pyrite-type osmium dioxide was studied in r2SCAN meta-GGA, where its volume equals 10 Å³/atom. Experimentally, OsO2 (P42/mnm) has a volume of 10.75 Å³/atom (diffraction).
Within r2SCAN meta-GGA, LiHF2 in I-4m2 is found to have a volume of 10 Å³/atom.
Within r2SCAN meta-GGA, Ga2SiO5 in P21/m is found to have a volume of 11 Å³/atom.
Tl₂Ni₃Se₂ in R3̄m was studied in r2SCAN meta-GGA, where its volume equals 19 Å³/atom.
Within HSE06 hybrid DFT, AlTaO4 in Pbcn is found to have a volume of 10 Å³/atom. In the lab, AlTaO4 (Pbcn) shows a volume of 10.06 Å³/atom (diffraction).
Within r2SCAN meta-GGA, antiperovskite CdNi₃C in Pm3̄m is found to have a volume of 11 Å³/atom.
Within r2SCAN meta-GGA, Al₈Au₃Pt in Pm3̄m is found to have a volume of 18 Å³/atom.
Within r2SCAN meta-GGA, PbCuBa in P6₃/mmc is found to have a volume of 31 Å³/atom.
Within r2SCAN meta-GGA, WNbLiO₆ in P3 is found to have a volume of 11 Å³/atom. Measurements on WNbLiO6 (P-421m) find a volume of 11.29 Å³/atom (diffraction).
CaCO3 in R32 was studied in GGA-PBEsol, where its volume equals 12 Å³/atom. Measurements on CaCO3 (R-3c) find a volume of 12.20 Å³/atom (diffraction).
YCH in C2/m was studied in r2SCAN meta-GGA, where its volume equals 13 Å³/atom.
Within r2SCAN meta-GGA, Cd₂SrBaS₄ in Pmc2₁ is found to have a volume of 26 Å³/atom.
CaSnS2 in P4/nmm was studied in r2SCAN+rVV10, where its volume equals 24 Å³/atom.
monoclinic V₆C₅ in C2/m was studied in r2SCAN meta-GGA, where its volume equals 10 Å³/atom. Experimentally, V6C5 (P3112) has a volume of 9.79 Å³/atom (diffraction).
lithium metaborate in Pca2₁ was studied in r2SCAN meta-GGA, where its volume equals 9 Å³/atom. In the lab, LiBO2 (P21/c) shows a volume of 9.26 Å³/atom (diffraction).
Within r2SCAN+rVV10, Hg₂Rh in P4/mmm is found to have a volume of 21 Å³/atom. Experiment gives Hg2Rh (P4/mmm) a volume of 20.70 Å³/atom (diffraction).
BiYSe in P4/nmm was studied in rev-vdW-DF2, where its volume equals 27 Å³/atom.
Within r2SCAN+rVV10, InScOCl₂ in Cmcm is found to have a volume of 23 Å³/atom.
Within r2SCAN+rVV10, MgGa2Te4 in I-4 is found to have a volume of 32 Å³/atom.
Within GGA-PBEsol, Pd₃Si in I4/mcm is found to have a volume of 14 Å³/atom.
Within r2SCAN meta-GGA, HoScB4 in Pbam is found to have a volume of 11 Å³/atom.
Y2AsS in R-3m was studied in r2SCAN meta-GGA, where its volume equals 23 Å³/atom.
Hg₂Mg₁₅Sr₂ in R3̄m was studied in r2SCAN meta-GGA, where its volume equals 25 Å³/atom.
Within r2SCAN meta-GGA, Th3AlN in Cmcm is found to have a volume of 24 Å³/atom.